We ran r2SCAN+rVV10 on a substitutional I impurity at the Br site (site 1 of 2) in Br3FPdTl2 (Amm2) (on 1 of 12 sublattice sites) and found that its a-axis lattice constant is 4.052 Å, its lattice parameter b is 9.035 Å, its cell parameter along the c axis is 10.93 Å, its mean distance between the dopant and the closest atom is 2.530 Å and its per-atom volume change ΔV/V0 is 1.699 %.
We ran r²SCAN on the (001) surface of Ni5GeAs2 (Immm) (16.8 Å film) and found that its N(E) within ~0.2 eV of EF is 0.574 states/eV per atom.
When InPdSr (0 0 1) (Pnma) (d_slab = 16.9 Å) is calculated with vdW-DF-cx (remark: doubtful: it includes the strain energy of another functional's geometry), the surface energy per unit area is 1.13 J/m^2.
We ran GGA-PBEsol on Ta4Cr3 (P6/mmm) and found that its volume per atom is 15.1 Å^3/atom.
When Au4Lu (1 0 0) (I4/m) (d_slab = 9.9 Å) is calculated with GGA-PBEsol, the surface energy per unit area is 1.57 J/m^2.
When Ge2LaRu2 (I4/mmm) is calculated with r²SCAN, the calculated band-gap energy is 0.00 eV.
When Ag substituting for Cu in CuMnBr6 (C2/m) (1 in 4) is calculated with rVV10, the a-axis lattice constant is 6.428 Å, the lattice parameter b is 10.88 Å, the cell parameter along the c axis is 6.344 Å, the mean dopant–neighbour distance over the 4 closest atoms is 2.728 Å and the per-atom volume change ΔV/V0 is 2.581 %.
We ran GGA-PBEsol on AgAlSiTe3Se (P1) and found that its me* is 0.46 m0.
We ran r2SCAN+D4 on a neutral As-site vacancy (site 2 of 5) in As5Ga6Sb (P3m1) (36-atom simulation cell, with respect to the elemental phases) (remark: doubtful: it includes the strain energy of another functional's geometry) and found that its E_form is 3.69 eV.
When a substitutional Se impurity at the Cl site (site 2 of 3) in alpha-Cl3Tc (on 1 of 18 sublattice sites) is calculated with GGA-PBEsol, the net spin magnetic moment per cell is 1 Bohr magnetons and the largest local spin magnetic moment μ_spin is 0.248 Bohr magnetons.
We ran r²SCAN on CaLa2Ni2 (Cmmm) and found that its volume per atom is 26.7 Å^3/atom.
When B5Ga2P6Sb (R3m) is calculated with HSE03+SOC, the calculated largest energy gap near the Fermi level is 0.396 eV and the calculated HOMO-LUMO gap is 0.396 eV.
When a neutral Cd vacancy (site 2 of 4) in MgCd4Hg3S8 (P3m1) (48-atom cell) is calculated with r²SCAN (remark: doubtful: the moment doesn't fit the electron count, so bands are partly filled on this k-mesh), the net spin magnetic moment per cell is 1.552 Bohr magnetons and the largest local spin magnetic moment μ_spin is 0.234 Bohr magnetons.
When Al2Pt5Y (1 0 0) (I4/mmm) (d_slab = 8.1 Å) is calculated with HSE, the vacuum work function is 4.42 eV.
We ran r2SCAN+D3(BJ) on a substitutional Pd impurity at the Hf site in HfS3 (P21/m) (on 1 of 8 sublattice sites) and found that its calculated largest energy gap near the Fermi level is 0.622 eV and its calculated HOMO-LUMO gap is 0.604 eV. In experiments on undoped HfS3 (monoclinic P2_1/m, P21/m), the band gap is 2.45 eV (single crystal, UV-VIS absorption).
We ran HSE06+D3(BJ) on PdPt2Se5Te (Cm) and found that its calculated band-gap energy is 0.00 eV.
We ran HSE on In2Se6Ti3 (0 1 0) (C2/m) (d_slab = 16.0 Å) (remark: doubtful: it includes the strain energy of another functional's geometry) and found that its surface energy per unit area is 0.42 J/m^2.
We ran PET-OMat-S (machine-learned potential) on a substitutional Cu impurity at the Mn site in Cu2Sb-type AlGeMn (on 1 of 8 sublattice sites) and found that its substitution energy is 0.74 eV.
We ran GGA-PBEsol on neutral Au on the Na site in AuIn2Na3 (Fd-3m) (supercell of 24 atoms) and found that its N(E) within ~0.4 eV of EF is 0.334 states/eV per atom.
When Au3Ca2Y (Cmmm) is calculated with r²SCAN, the N(E) within ~0.2 eV of EF is 0.581 states/eV per atom.
When Sb substituting for Zn (site 1 of 4) in Cd2Zn4SeTe5 (P1) (1 in 8) is calculated with PBEsol+D3(BJ) (remark: doubtful: it includes the strain energy of another functional's geometry), the substitution energy is 2.10 eV.
We ran GGA-PBEsol on a film, in (100) orientation, of HfSiW (thickness ~10 Å, Ti replacing the outermost Hf atoms) and found that its mean nearest-neighbor separation is 2.541 Å, its thickness d from the bottommost to the topmost atom is 8.916 Å and its distance from a substituted site to the nearest host atom in the film is 2.519 Å.
When CuInLu (P-62m) is calculated with GGA-PBEsol, the volume per atom is 19.4 Å^3/atom.
We ran optB88-vdW on P substituting for S (site 1 of 3) in MoReS3Te (Pm) (16.7% P) and found that its N(E) within ~0.4 eV of EF is 0.467 states/eV per atom.
We ran HSE on Se substituting for Si in stishovite (SiO2) (P42/mnm) (12.5% Se) and found that its calculated largest energy gap near the Fermi level is 4.292 eV and its calculated HOMO-LUMO gap is 4.292 eV. In experiments on undoped SiO2 (P42/mnm), the optical gap is 8.75 eV (single crystal, 290 K, optical absorption threshold).
When Au5InPdSb (Amm2) is calculated with PBEsol+DMFT, the maximum dynamically screened moment of a d shell in the paramagnetic state is 0.010 Bohr magnetons, the maximum instantaneous local moment of a d shell is 0.628 Bohr magnetons and the mass enhancement m*/m is 1.004.
When ZrV2O7 (Pa-3) is calculated with HSE (remark: doubtful: it includes the strain energy of another functional's geometry), the formation enthalpy is -2.85 eV atom⁻¹.
We ran r²SCAN on CdCl6CsTl (P312) (remark: doubtful) and found that its hole effective mass (harmonic mean over directions) is 8.523 m0.
We ran r²SCAN on N4Ti2Zr (Cmcm) and found that its formation enthalpy is -1.73 eV atom⁻¹.
We ran GGA-PBEsol on Ba2CoO6U (Fm-3m) and found that its volume per atom is 14.1 Å^3/atom.
We ran r²SCAN on a neutral Te-site vacancy (site 1 of 2) in Bi3SiTe4Y8 (R-3m) (supercell of 32 atoms) and found that its mean radial displacement of the defect's first coordination shell (positive outward) is 0.062 Å and its maximum change in position of a host atom is 0.065 Å.
When As3Mo2 (P21/m) is calculated with r²SCAN, the a-axis lattice constant is 6.349 Å, the lattice parameter b is 3.299 Å, the cell parameter along the c axis is 9.038 Å, the theoretical density is 7.643 g/cm3, the mean nearest-neighbor separation is 2.526 Å and the angle between the a and c axes of the conventional cell is 107.0 deg.